{"compound": "orthorhombic Al3CoCu2", "space_group": "Fmm2", "method": "PBE", "cell volume per atom [A^3/atom]": 14}
{"compound": "monoclinic O4Rb2W", "space_group": "C2/m", "experiment": "volume = 20.38 Å³/atom (diffraction)", "method": "PBEsol", "cell volume per atom [A^3/atom]": 20}
{"compound": "CrMoN2", "space_group": "P-3m1", "system": "at 8 GPa", "method": "PBE", "remark": "doubtful", "cell volume per atom [A^3/atom]": 9}
{"compound": "trigonal MoN2Nb", "space_group": "P-3m1", "method": "PBEsol", "cell volume per atom [A^3/atom]": 10}
{"compound": "orthorhombic O3SrTi", "space_group": "Imma", "experiment": "O3SrTi (Pm-3m): volume = 11.85 Å³/atom (diffraction)", "method": "MACE-MPA-0 (machine-learned potential)", "cell volume per atom [A^3/atom]": 12}
{"compound": "orthorhombic ordered W0.5Mo0.5N", "space_group": "Pmma", "method": "PBE", "remark": "doubtful: the cells may differ in a second way, such as a distortion that only some of them made, so their differences needn't come from the stated change", "cell volume per atom [A^3/atom]": 10}
{"compound": "tetragonal ordered CsGeCl1.5I1.5", "space_group": "P-4m2", "method": "PBEsol", "cell volume per atom [A^3/atom]": 35}
{"compound": "NiCu2Al3", "space_group": "P4/mmm", "method": "EAM (force field)", "remark": "doubtful: it relaxed to a cell whose proportions differ from the given one's by over 8%", "cell volume per atom [A^3/atom]": 14}
{"compound": "orthorhombic CaO2SeZr", "space_group": "Amm2", "method": "CHGNet 0.3.0 (machine-learned potential)", "cell volume per atom [A^3/atom]": 19}
{"compound": "orthorhombic ordered Hf0.25Zr0.75O2", "space_group": "Amm2", "system": "+1.5% uniaxial strain along [010]", "method": "PBE", "cell volume per atom [A^3/atom]": 12}
{"compound": "monoclinic ordered SnS1.5Se0.5", "space_group": "Cm", "system": "Cm order with 42% unlike pairs", "method": "PBE+D3(BJ)", "cell volume per atom [A^3/atom]": 23}
{"compound": "rhombohedral Ir3La", "space_group": "R-3m", "system": "at 12 GPa", "method": "PET-OMat-S (machine-learned potential)", "cell volume per atom [A^3/atom]": 18}